First-principles data

GGA-PBE gives ordered Ga0.25Al0.75As (space group Pmm2) an atomic volume of 23.8 Å³ per atom. PBEsol+U gives cubic perovskite MoPbO3 (space group Pm-3m) an atomic volume of 12.6 Å³ per atom. Experiment gives NbAs (I41md) a volume of 17.39 Å³/atom (diffraction). MACE-MPA-0+D3(BJ) (machine-learned potential) gives NbAs (niobium arsenide) (space group I4_1md) an atomic volume of 16.9 Å³ per atom. PET-OMat-S (machine-learned potential) predicts that AgGaSi (space group F-43m) has an atomic volume of 19.0 Å³ per atom. DFT-LDA predicts that Co2Mn (space group P-3m1) has an atomic volume of 9.7 Å³ per atom. GGA-PBE gives V2Ti2GeSi (space group P4mm) an atomic volume of 14.9 Å³ per atom. rev-vdW-DF2 predicts that AlB7As8 (space group Pmm2) has an atomic volume of 19.3 Å³ per atom. In experiments on unstrained Ba3Nb2O8 (R-3m), the volume is 17.29 Å³/atom (diffraction). MACE-MPA-0 (machine-learned potential) predicts that palmierite-type Ba3Nb2O8 (space group R-3m) (+3% uniaxial strain along [1-100]) has an atomic volume of 18.7 Å³ per atom. In experiments on BaSnO3 (Pm-3m), the volume is 13.87 Å³/atom (diffraction). PET-OMat-S (machine-learned potential) gives BaSnO3 (barium stannate) (space group P6_3/mmc) an atomic volume of 17.1 Å³ per atom. rigid-ion Morse (force field) predicts that ZrTiO4 (space group P2/c) (+1.2% biaxial strain in the (001) plane) has an atomic volume of 12.9 Å³ per atom. r²SCAN gives Ta4WTiC6 (space group C2/m) an atomic volume of 10.9 Å³ per atom. As measured, GaP (F-43m) has a volume of 20.24 Å³/atom (diffraction). DFT-LDA predicts that zinc-blende GaP (space group F-43m) has an atomic volume of 19.5 Å³ per atom. In experiments on FeCo (Pm-3m), the volume is 11.66 Å³/atom (diffraction). GGA-PBE gives FeCo (space group Imma) (starting from the C2/m structure) an atomic volume of 11.5 Å³ per atom. PET-MAD-S 1.6 (machine-learned potential) predicts that CdZn5O6 (space group Cm) (+1.6% biaxial strain in the (100) plane) has an atomic volume of 12.6 Å³ per atom. PBE+D3(BJ) gives Sn3TiS4Se4 (space group P3m1) (under biaxial strain of -1.5% in the (0001) plane) an atomic volume of 22.7 Å³ per atom. GGA-PBEsol predicts that ordered W0.75Mo0.25O3 (space group Pmm2) has an atomic volume of 13.9 Å³ per atom. MACE-MPA-0 (machine-learned potential) predicts that WNb (space group Cmmm) has an atomic volume of 17.0 Å³ per atom. GGA-PBE gives PbB2GeO6 (space group R-3) (under biaxial strain of -3% in the (0001) plane) an atomic volume of 11.3 Å³ per atom. Experimentally, La2O3 (Ia-3) has a volume of 18.62 Å³/atom (diffraction). MACE-MPA-0 (machine-learned potential) predicts that La2O3 (lanthanum oxide) (space group P6/mmm) (starting from the P-62m structure) has an atomic volume of 22.9 Å³ per atom. PET-MAD-S 1.6 (machine-learned potential) gives SnK2GeBr6 (space group Pm) an atomic volume of 35.5 Å³ per atom. GGA-PBE gives ordered Ge0.5Si0.5O2 (space group C2) (under biaxial strain of +3% in the (001) plane) an atomic volume of 17.0 Å³ per atom. GGA-PBE gives GeSb2Se4 (space group I-4m2) (at a pressure of 3 GPa) an atomic volume of 25.4 Å³ per atom. Experiment gives Ca3PbO (Pm-3m) a volume of 22.77 Å³/atom (diffraction). MACE-MPA-0 (machine-learned potential) predicts that antiperovskite Ca3PbO (space group Pm-3m) has an atomic volume of 23.6 Å³ per atom. r2SCAN+D3(BJ) gives CuSnO2 (space group P4mm) (remark: doubtful: it relaxed to a cell whose proportions differ from the given one's by over 8%) an atomic volume of 15.9 Å³ per atom.